| Compound | Space group | Case | Method | Remark | Result | lab value |
|---|---|---|---|---|---|---|
| Ce1 Co1 Fe1 Ge2 | I-4m2 | (001) in-plane biaxial strain of +2% | revPBE | doubtful | average DOS within approximately ±0.2 eV of the Fermi level 1.135 states/eV per atom | - |
| GaCI | P-3m1 | - | rev-vdW-DF2 | - | average DOS within approximately ±0.2 eV of the Fermi level 0.311 states/eV per atom | - |
| ordered In<sub>0.8</sub>Ga<sub>0.2</sub>Bi | R3m | +2.25% biaxial strain in (0001), no Poisson relaxation | PBE+D4 | doubtful | average DOS within approximately ±0.2 eV of the Fermi level 0.153 states/eV per atom | - |
| Pb1 S2 Zn1 | P4mm | at a pressure of 4 GPa | LAK | doubtful | average DOS within approximately ±0.2 eV of the Fermi level 0.051 states/eV per atom | - |
| hcp iridium | - | (0001) in-plane biaxial strain of -1% | AM05+SOC | - | average DOS within approximately ±0.2 eV of the Fermi level 1.150 states/eV per atom | - |
| Co1 Ge1 Pd3 Si3 | Pm | - | PBE | - | average DOS within approximately ±0.2 eV of the Fermi level 0.305 states/eV per atom | - |
| Eu1 Mn1 O2 | R-3m | +2% biaxial strain in (0001), no Poisson relaxation | PBE | not the ground state; doubtful | average DOS within approximately ±0.2 eV of the Fermi level 0.983 states/eV per atom; spin polarization near E<sub>F</sub> 62.56 % | - |
| As1 B2 N1 | P3m1 | cell parameters taken from B<sub>2</sub>NP | r²SCAN | - | average DOS within approximately ±0.2 eV of the Fermi level 0.054 states/eV per atom | - |
| LaCrGe3 | P63/mmc | -1% biaxial strain in the (0001) plane | PW91 | - | average DOS within approximately ±0.2 eV of the Fermi level 0.346 states/eV per atom; spin polarization near E<sub>F</sub> -46.78 %; largest atomic spin magnetic moment 1.731 Bohr magnetons | unstrained LaCrGe3 (hexagonal BaNiO3-type, P63/mmc): ordered moment 1.22 μB (for Cr, neutron diffraction) |
| Ag1 In1 | P3m1 | +0.8% uniaxial deformation along [0001] | PBE | doubtful | average DOS within approximately ±0.2 eV of the Fermi level 0.328 states/eV per atom | - |
| ordered W<sub>0.8</sub>Mo<sub>0.2</sub>N | Cm | -1% uniaxial deformation along [100] | PBE | - | average DOS within approximately ±0.2 eV of the Fermi level 0.535 states/eV per atom; elastic strain energy 1.338 meV/atom; tension-positive uniaxial stress -4.111 GPa | - |
| ordered IrGe<sub>0.25</sub>Si<sub>0.75</sub> | Pm | - | PBE | - | average DOS within approximately ±0.2 eV of the Fermi level 0.449 states/eV per atom | - |
| Li1 Nb2 O6 Sr1 | Cmmm | - | r²SCAN | - | average DOS within approximately ±0.2 eV of the Fermi level 0.183 states/eV per atom | - |
| nickel | Fm-3m | - | PBEsol | - | average DOS within approximately ±0.2 eV of the Fermi level 1.632 states/eV per atom; mean magnitude of the group velocity on the Fermi surface 2.877 10⁵ m/s; spin polarization near E<sub>F</sub> -79.20 %; shear modulus (VRH average) 104.2 GPa; VRH-averaged elastic modulus E 270.9 GPa; elastic modulus C<sub>11</sub> 310.7 GPa | shear modulus 76 GPa (typical value), Young's modulus 207 GPa (fcc, average), C11 246.5 GPa (cubic, single crystal, 298 K) |
| As1 Ga1 In1 N1 | Pm | -0.5% uniaxial deformation along [010] | PBE | - | average DOS within approximately ±0.2 eV of the Fermi level 0.109 states/eV per atom | - |
| Al8 K1 Y1 | C2/m | - | PBEsol | - | average DOS within approximately ±0.2 eV of the Fermi level 0.292 states/eV per atom | - |